{"compound": "La-Ru-Zn compound La3RuZn2", "space_group": "P4/mmm, No. 123", "system": "biaxial ε∥ = -1.6%, (001) plane", "method": "DFT (PBEsol)", "average volume per atom [Å^3/atom]": 23.8}
{"compound": "Na-Sr-Bi compound NaSrBi", "space_group": "F-43m, No. 216", "method": "DFT (PBEsol)", "average volume per atom [Å^3/atom]": 37.9}
{"compound": "CdMg2Se3 (cadmium magnesium selenide)", "space_group": "Immm, No. 71", "method": "SG4", "average volume per atom [Å^3/atom]": 20.9}
{"compound": "AsOF", "space_group": "P2_1, No. 4", "method": "r2SCAN+D3(BJ)", "average volume per atom [Å^3/atom]": 16.5}
{"compound": "Rh-Pt-Au-Zn compound Rh3Pt3Au2Zn4", "space_group": "I4/mmm, No. 139", "system": "ε_[001] = -2.4%, uniaxial", "method": "SevenNet-0 (machine-learned potential)", "average volume per atom [Å^3/atom]": 15.1}
{"compound": "CsCl-type TlY", "experimental value": "volume = 26.39 Å³/atom (diffraction)", "method": "DFT (LDA)", "average volume per atom [Å^3/atom]": 25.2}
{"compound": "W2CoB2 (tungsten cobalt boride)", "space_group": "Immm, No. 71", "experimental value": "volume = 10.26 Å³/atom (diffraction)", "method": "DFT (PBEsol)", "average volume per atom [Å^3/atom]": 10.1}
{"compound": "Ag-Sn compound Ag5Sn", "space_group": "R32, No. 155", "system": "biaxial ε∥ = +1.2%, (10-10) plane", "method": "HSE12s", "average volume per atom [Å^3/atom]": 18.8}